Calculated properties

Compound	Symmetry	System	Method	Remark	Result	experimental value
ZrWAl6	C2/m, no. 12	+2% biaxial strain in the (001) plane	PBEsol	-	computed band gap 0.0 eV	-
SrMnO3 (strontium manganite)	P63/mmc, no. 194	-	PET-OMat-S (machine-learned potential)	without LO-TO splitting	maximum zone-center phonon frequency (no LO-TO splitting) 668 cm-1	SrMnO3 (Pm-3m): highest zone-centre phonon = 508 cm⁻¹ (polycrystal, 95.8% dense, 80 K, Raman)